DFT results

At the Stillinger-Weber (force field) level, ordered Hg$_{0.5}$Zn$_{0.5}$S$_{0.5}$Te$_{0.5}$ [Pmm2] (+0.8% biaxial strain in the (001) plane) shows a lowest optical-branch frequency at the BZ center (negative for an imaginary mode) of 83.85 cm-1.
According to PET-OMAD-S+D3(BJ) (machine-learned potential), ordered Hf$_{0.75}$Zr$_{0.25}$O$_{2}$ [C2/m] (-2% biaxial strain in the (001) plane) has a strain-induced change in total energy of 8.544 meV/atom and an avg. in-plane stress (+ = tension) of -5.871 GPa.
According to GGA-PBEsol, niobium molybdenum chromium nitride (Nb$_{3}$MoCrN$_{5}$) [P3m1] (at 9 GPa) has a lattice parameter along the a axis of 2.857 Å, a c lattice constant of 13.79 Å, a mass per unit volume of 8.461 g/cm³, an average nearest-neighbor distance of 2.137 Å, a minimum distance from Cr to its nearest neighbors of 2.066 Å and a maximum distance from Cr to its first-shell neighbors of 2.068 Å.
According to MACE-MPA-0+D3(BJ) (machine-learned potential), ordered ScIn$_{0.5}$Al$_{0.5}$O$_{3}$ [R3] has an elastic stiffness c44 of 88.99 GPa, a Poisson's ratio from the Hill-averaged bulk and shear moduli of 0.294, a speed of sound (longitudinal, polycrystalline) of 7.787 km s⁻¹, a shear sound speed (polycrystalline) of 4.207 km s⁻¹ and a Debye temperature from elastic wave velocities of 625.8 K.
When TiAl (P4/mmm) is measured, the formation enthalpy is -75 kJ/mol (298 K). According to SCAN, B2 TiAl [Pm-3m] has a ΔH$_{f}$ of -0.31 eV per atom.
At the LAK level, intermetallic Ru$_{2}$Cu$_{3}$ [R$\bar{3}$m] (-0.5% biaxial strain in the (0001) plane) shows a calculated VBM–CBM gap of 0.00 eV.
According to GGA-PBEsol, ordered In$_{0.25}$Ga$_{0.625}$Al$_{0.125}$N [Cm] (+4.5% biaxial strain in the (100) plane, other dimensions held) has an orientationally averaged effective hole mass (harmonic average) of 0.301 m₀, a strain-induced change in total energy of 57.34 meV/atom and an avg. in-plane stress (+ = tension) of 15.30 GPa.
At the GGA-PBE level, Au2PbS3 [Cc] (+1% uniaxial strain along [010]) shows a maximum distance from Au to its first-shell neighbors of 2.313 Å.
At the GGA-PBEsol level, titanium silicide (TiSi) [Cmmm] (-1% biaxial strain in the (010) plane) (remark: without LO-TO splitting) shows a highest phonon wavenumber at q = 0 (without LO–TO splitting) of 376 cm-1.
According to HSEsol, a sheet of GeBi2Te4 (-1% biaxial strain in its plane) (remark: doubtful) has an ionization potential of 5.40 eV.
According to GGA-PBEsol, TaNbCN [R3m] (-2% biaxial strain in the (10-10) plane) has a volume per atom of 10.6 Å³/atom.
At the SevenNet-l3i5+D3(BJ) (machine-learned potential) level, HgZnSSe [R3m] shows an elastic stiffness c44 of 11.93 GPa, a Poisson's ratio from the Hill-averaged bulk and shear moduli of 0.386, a speed of sound (longitudinal, polycrystalline) of 3.387 km s⁻¹, a shear sound speed (polycrystalline) of 1.462 km s⁻¹ and a Debye temperature from elastic wave velocities of 170.2 K.
According to GGA-PBEsol, Pd2TeSe3 [P21] (+1.6% biaxial strain in the (010) plane) has a mean density of states in a window of roughly ±0.4 eV centred on E$_{F}$ of 0.557 states/eV per atom, a strain-induced change in total energy of 3.044 meV/atom and an avg. in-plane stress (+ = tension) of 1.470 GPa.
When Mn3Sn (P63/mmc) is measured, the volume is 15.77 Å³/atom (diffraction). According to SevenNet-l3i5 (machine-learned potential), intermetallic Mn$_{3}$Sn [I4/mmm] (remark: doubtful: it relaxed to a cell whose proportions differ from the given one's by over 8%) has a volume per atom of 15.6 Å³/atom.
In experiments on unstrained GeMgP2 (sphalerite, F-43m), the band gap is 2.0 eV. At the HSE06@PBE level, chalcopyrite GeMgP$_{2}$ (on the lattice of MgSiP2) shows a calculated VBM–CBM gap of 1.85 eV.
As measured, GaP (F-43m) has a volume of 20.24 Å³/atom (diffraction). According to PET-MAD-S 1.6+D3(BJ) (machine-learned potential), wurtzite GaP has a volume per atom of 19.9 Å³/atom.